Computed values

Crystal; Space group; Case; Method; Remark; Result; experiment
ZnV3; Pm-3m, cubic; in the unit cell of V3Ag; DFT (r2SCAN); -; net moment 0.45 μB/atom; -
Ta2O5; C2/m, monoclinic; [001], [010] shear strain component = +3%; hybrid DFT (HSE06); -; "onset of strong absorption (10 per μm) 5.214 eV; reflectance at 589 nm 8.615 %; refractive index at 589 nm 1.831; extinction coefficient at 589 nm 0.000; refractive index at 193 nm 2.079; extinction coefficient at 193 nm 0.582"; unstrained Ta2O5 (phase not stated): refractive index 2.24 (single crystal, at 514.5 nm)
C4H6O; C2/c, monoclinic; -; HSE06+D3(BJ); -; volume 8.8 Å³/atom; volume 9.19 Å³/atom (200 K, diffraction)
SnInCo2Ir2Hf2; P-4m2, tetragonal; -; PET-OMat-S (machine-learned potential); -; energy of formation -0.51 eV/atom; -
SnTiS2Te2; P-3m1, trigonal; -; DFT (PBEsol); -; "reflectance at 589 nm 45.27 %; refractive index at 589 nm 3.830; extinction coefficient at 589 nm 2.159; refractive index at 193 nm 0.928; extinction coefficient at 193 nm 2.213"; -
In2AgAu2Pt; R3m, rhombohedral; -; DFT (PBEsol); -; volume 20.7 Å³/atom; -
Rh2SrO6; P-31m, trigonal; -; DFT (LDA); -; net moment 0.00 μB/atom; -
NiPtZr2Si2; R3m, rhombohedral; -; DFT (r2SCAN); -; energy of formation -0.99 eV/atom; -
Cd2Ag3CuGe2S2Te6; P1, triclinic; -; DFT (r2SCAN); -; theoretical smallest direct gap 0.229 eV; -
C12H12Cl4AuN2; P-1; -; rev-vdW-DF2; doubtful: a missing or small moment may come from starting with too little spin, or none; density of states within about 0.4 eV of the Fermi level 0.136 states/eV per atom; -
Mo13V3; Amm2, orthorhombic; -; PET-MAD-S 1.6 (machine-learned potential); without LO-TO splitting; top optical phonon 249 cm-1; -
BeSe; P63/mmc; at 6 GPa; hybrid DFT (HSE06); -; mean electron mass 0.38 m_e; -
PbPd6Sb; P4/mmm, tetragonal; -; hybrid DFT (HSE06); -; theoretical band gap 0.00 eV; -
TlSc2RbSe4; P-6m2, hexagonal; -; DFT (LDA); doubtful: it includes the strain energy of another functional's geometry; energy of formation -1.43 eV/atom; -
Ta3Sb4; I4/mmm; -; WC; -; theoretical band gap 0.00 eV; -
GaAl2Rh3Zr3; Amm2, orthorhombic; -; DFT (PBEsol); -; theoretical band gap 0.00 eV; -
Li2SiSeO6; R3, rhombohedral; -; DFT (PBEsol); -; theoretical smallest direct gap 3.448 eV; -
CdSn3S4; Pm-3m, cubic; biaxially strained by -0.8% in the (001) plane; DFT (r2SCAN); -; "density 5.362 g/cm³; mean distance to the nearest neighbour 2.838 Å; shortest distance from Sn to its first shell of neighbours 2.838 Å; longest distance from Sn to its first shell of neighbours 2.869 Å; strain normal to the (001) plane 0.275 %"; -
Ag2Li2TiS4; I-42m; -; PBE0; -; "theoretical smallest direct gap 3.911 eV; median energy of the optical transitions 6.661 eV"; -
ordered In2Se0.5S0.5; Amm2, orthorhombic; biaxially strained by +1% in the (001) plane; DFT (PBEsol); -; volume 25.2 Å³/atom; -
TiSSe; -; nanosheet, in-plane uniaxial ε = +4%, ⊥ shortest lattice translation; DFT (r2SCAN); without LO-TO splitting; top optical phonon 356 cm-1; -
NiTa3W2; P4/mmm, tetragonal; -; DFT (PBEsol); -; energy of formation 0.07 eV/atom; -
Mo2SSe3; P-1; -; rMS-RPBEl; -; theoretical band gap 0.00 eV; -
CuPd6Nb; Amm2, orthorhombic; -; hybrid DFT (HSE06); doubtful: it includes the strain energy of another functional's geometry; energy relative to the P4/mmm order 1.534 meV/atom; -
Ca3MgGe6; Pm; -; DFT (r2SCAN); -; mean distance from the Ge site to its first shell of neighbours 2.534 Å; -
Ga2BiAg3Se6; I-4, tetragonal; -; hybrid DFT (HSE06); -; "density 5.787 g/cm³; mean distance to the nearest neighbour 2.522 Å; lattice constant a 6.101 Å; lattice constant c 35.34 Å; mean distance from the Bi site to its 4 nearest neighbours 2.817 Å"; -
Ir10TiTa; Pmmm, orthorhombic; biaxially strained by -2% in the (001) plane; PET-OMat-S (machine-learned potential); -; volume 14.5 Å³/atom; -
AuAgS; Ima2, orthorhombic; -; SCAN+rVV10; doubtful: the cell isn't fully relaxed; "onset of strong absorption (10 per μm) 1.511 eV; reflectance at 589 nm 31.55 %; refractive index at 589 nm 3.300; extinction coefficient at 589 nm 0.892; refractive index at 193 nm 1.582; extinction coefficient at 193 nm 1.609"; -
Sn3In2Ag3; R-3m, rhombohedral; -; MACE-MPA-0 (machine-learned potential); -; lowest optical phonon at the zone centre (negative if imaginary) -47.10 cm⁻¹; -
Ga4B3N6P; R3m, rhombohedral; -; PET-OMat-S (machine-learned potential); -; lowest optical phonon at the zone centre (negative if imaginary) -54.37 cm⁻¹; -
Nb2RuAl3; P63/mmc; -; mBEEF; -; volume 15.2 Å³/atom; -
Ta2MoGe2Si4; C2; at 9 GPa; DFT (r2SCAN); -; "longest distance from Mo to its first shell of neighbours 2.808 Å; change in volume -4.264 %"; -